[PBEsol] ordered InP0.6Sb0.4 in R3m, #160: lowest optical phonon frequency at Γ (imaginary shown as negative) = 25.79 cm⁻¹, orientation-averaged phonon thermal conductivity at 300 K = 9.003 W/(m·K), in-plane (⊥ c) lattice thermal conductivity at 300 K = 10.39 W/(m·K), orientation-averaged phonon thermal conductivity at 300 K for isotopically pure material = 9.030 W/(m·K)
[PET-OMAD-S (machine-learned potential)] SnGa2ZnN4 in Pmm2, #25: lowest optical phonon frequency at Γ (imaginary shown as negative) = 111.6 cm⁻¹
[EAM (force field)] CuAgZr4 in I422, #97: lowest optical phonon frequency at Γ (imaginary shown as negative) = 70.67 cm⁻¹
[MACE-MPA-0 (machine-learned potential)] MgCu3B in Pm-3m: lowest optical phonon frequency at Γ (imaginary shown as negative) = 36.37 cm⁻¹
[r2SCAN] GaAg2Sr in R-3m, #166, +1.6% uniaxial deformation along [1-100], cell otherwise fixed: lowest optical phonon frequency at Γ (imaginary shown as negative) = 40.86 cm⁻¹
[HSE06+D3(BJ)] Zn2SiGeSe6 in R3, #146: lowest optical phonon frequency at Γ (imaginary shown as negative) = 43.40 cm⁻¹
[r2SCAN] wurtzite zinc sulfide in P6_3mc, #186, +1.5% [0001]/[1-100] shear strain: lowest optical phonon frequency at Γ (imaginary shown as negative) = 71.90 cm⁻¹, average ε∞ = 5.382, long-wavelength refractive index n∞ averaged over polarisation directions = 2.320; vs experiment: unstrained ZnS (phase not stated): electronic permittivity 5.2, refractive index 2.356 (298 K)
[PET-MAD-S 1.6 (machine-learned potential)] In4Cu2Ni in R-3m, #166, under biaxial strain of +2% in the (0001) plane: lowest optical phonon frequency at Γ (imaginary shown as negative) = 64.89 cm⁻¹
[MACE-MPA-0 (machine-learned potential)] CdGa4Bi4Te in R3m: lowest optical phonon frequency at Γ (imaginary shown as negative) = 21.23 cm⁻¹
[MACE-MPA-0 (machine-learned potential)] Ge6SiC in R3m, +0.5% uniaxial strain along [0001]: lowest optical phonon frequency at Γ (imaginary shown as negative) = 48.51 cm⁻¹
[PBEsol] zinc germanium arsenide in R3m, #160 (remark: metallic, and in good metals electrons carry most of the heat; the lattice part leaves out scattering by electrons, so may be too high): lowest optical phonon frequency at Γ (imaginary shown as negative) = 53.91 cm⁻¹, orientation-averaged phonon thermal conductivity at 300 K = 13.48 W/(m·K), in-plane (⊥ c) lattice thermal conductivity at 300 K = 14.91 W/(m·K), lattice thermal conductivity in the c direction at 300 K = 10.62 W/(m·K), orientation-averaged phonon thermal conductivity at 300 K for isotopically pure material = 13.84 W/(m·K); vs experiment: ZnGeAs2 (I-42d): thermal conductivity 11 W/(m K) (300 K); ZnGeAs2 (chalcopyrite, I-42d): thermal conductivity 0.114 W/(cm K)
[SevenNet-0 (machine-learned potential)] In2BeSiN4 in I-42m, #121: lowest optical phonon frequency at Γ (imaginary shown as negative) = 139.5 cm⁻¹
[PBEsol] AlLuK2O4 in P2/m, #10: lowest optical phonon frequency at Γ (imaginary shown as negative) = 96.35 cm⁻¹, average ε∞ = 3.599, long-wavelength refractive index n∞ averaged over polarisation directions = 1.897
[r2SCAN] Pt2Cs4S2TeSe in Cm, #8, at p = 2 GPa: lowest optical phonon frequency at Γ (imaginary shown as negative) = 38.73 cm⁻¹, average ε∞ = 5.764, long-wavelength refractive index n∞ averaged over polarisation directions = 2.401
[PBEsol] Al2RhRu2Ti in Cmmm, #65: lowest optical phonon frequency at Γ (imaginary shown as negative) = 134.9 cm⁻¹
[HSEsol] AuKCs2F6 in Fm-3m, #225, using the Cs2KCuF6 cell parameters (remark: doubtful: a missing or small moment may come from starting with too little spin, or none): lowest optical phonon frequency at Γ (imaginary shown as negative) = -2393 cm⁻¹
[PET-OMat-S (machine-learned potential)] Pd6InSb in P-6m2: lowest optical phonon frequency at Γ (imaginary shown as negative) = 40.51 cm⁻¹
[PBEsol] SnCo2Zr2 in Cmmm, #65: lowest optical phonon frequency at Γ (imaginary shown as negative) = 93.61 cm⁻¹
[r2SCAN] SbNO in I212121: lowest optical phonon frequency at Γ (imaginary shown as negative) = 143.8 cm⁻¹
[r2SCAN] Ni4Pt in I4/m, #87, uniaxial strain ε = -1.5% along [110]: lowest optical phonon frequency at Γ (imaginary shown as negative) = 153.6 cm⁻¹
[r2SCAN] K6Fr2Te3Se in Fmm2, #42: lowest optical phonon frequency at Γ (imaginary shown as negative) = 24.50 cm⁻¹, average ε∞ = 3.334, long-wavelength refractive index n∞ averaged over polarisation directions = 1.826
[HSE06] SrMgF2 in R-3m, #166: lowest optical phonon frequency at Γ (imaginary shown as negative) = -108.7 cm⁻¹
[MACE-MPA-0 (machine-learned potential)] InNb4B2P in P-6m2, #187: lowest optical phonon frequency at Γ (imaginary shown as negative) = 82.32 cm⁻¹
[LDA] Al2RhTi in P-6m2, #187: lowest optical phonon frequency at Γ (imaginary shown as negative) = 133.1 cm⁻¹